Calculated properties

Compound  Space group  System  Method  Remark  Result  lab value
triclinic barium strontium yttrium oxide (BaSrY₂O₅)  P-1  -  PBEsol  -  calculated minimum direct band gap 3.195 eV  -
monoclinic HfTiS₃Se  Cm  strained +1.8% in shear between [001] and [010]  rev-vdW-DF2  doubtful: the gap is so narrow that the bands may be crossed or inverted  calculated minimum direct band gap 0.358 eV  -
cubic lithium barium bismuth oxide (LiBa₄Bi₃O₁₂)  Im-3m  ε_[111] = +2%, uniaxial  HSE06  -  calculated minimum direct band gap 2.009 eV; strain energy Es 2.610 meV atom⁻¹; uniaxial stress σ (positive in tension) 2.864 GPa  -
orthorhombic Sn₂Ge₃Se₂Te₃  Imm2  ε_[001] = +3%, uniaxial  r2SCANh  -  calculated minimum direct band gap 0.473 eV  -
trigonal AlGeTe₃  P-31m  -  B3PW91  -  calculated minimum direct band gap 2.183 eV  -
triclinic CuAgCdSnSe₂Te₂  P1  -  r2SCAN  doubtful: the gap is so narrow that the bands may be crossed or inverted  calculated minimum direct band gap 0.090 eV  -
orthorhombic CdGe₂ZnO₄  Imm2  at the lattice parameters of CdSn₂ZnO₄  r2SCAN+rVV10  -  calculated minimum direct band gap 1.490 eV  -
rhombohedral scandium gallium fluoride (ScGaF₆)  R-3  -  HSE06  -  calculated minimum direct band gap 9.181 eV  -
Ge4Se3Te  Pm  -  r2SCAN+rVV10  -  calculated minimum direct band gap 0.995 eV  -
trigonal cadmium zirconium fluoride (CdZrF₆)  P-31c  biaxially strained by -1% in the (0001) plane  HSE06  -  calculated minimum direct band gap 8.129 eV  -
Cd3ZnS4  R-3m  at 12 GPa  B1WC  -  calculated minimum direct band gap 1.042 eV; optical transition energy (median) 5.968 eV  -
tetragonal lead tin oxide (PbSnO₃)  P4/mbm  -  HSE06  -  calculated minimum direct band gap 3.811 eV  PbSnO3 (Fd-3m): band gap 2.8 eV (powder, UV-vis diffuse reflectance)
Ga3SiCP2N  Pm  -  MN15  -  calculated minimum direct band gap 3.021 eV  -
Cu4In4Se7S  Imm2  -  HSE06  -  calculated minimum direct band gap 0.781 eV  -
cubic titanium ruthenium iron germanide (TiRuFeGe)  F-43m  -  r2SCAN  -  calculated minimum direct band gap 0.439 eV  -
Cs2Li4Ac2BiSb3  Cm  -  PBEsol  -  calculated minimum direct band gap 0.803 eV  -
monoclinic thallium selenide (Tl₂Se₅)  C2/m  -  r2SCAN  -  calculated minimum direct band gap 0.688 eV  -
orthorhombic cadmium aluminum oxide (CdAl₂O₄)  Imma  biaxially strained by +4.5% in the (001) plane  PBEsol  -  calculated minimum direct band gap 1.665 eV  -
TaMnCoAl  F-43m  +1.6% biaxial strain in the (110) plane  HSE03  -  calculated minimum direct band gap 1.080 eV  -
monoclinic C₁₀H₈N₂Se₂  P2₁/c  -  HSE06+D3(BJ)  -  calculated minimum direct band gap 3.397 eV  -
C5H7N3O3  P21/c  at 4 GPa  LDA  -  calculated minimum direct band gap 1.966 eV  -
ZrNiSn half-Heusler  -  -  BLYP  -  calculated minimum direct band gap 0.941 eV  smallest direct gap 1.0 eV (half-Heusler, single crystal, optical reflectivity with Kramers-Kronig analysis)
triclinic C₁₈H₁₅IF₃NO  P1  -  HSE06+D3(BJ)  -  calculated minimum direct band gap 4.453 eV  -
AgGaSe2  P42/m  -  r2SCAN0  -  calculated minimum direct band gap 4.435 eV  AgGaSe2 (chalcopyrite, I-42d): band gap 1.8 eV (298 K)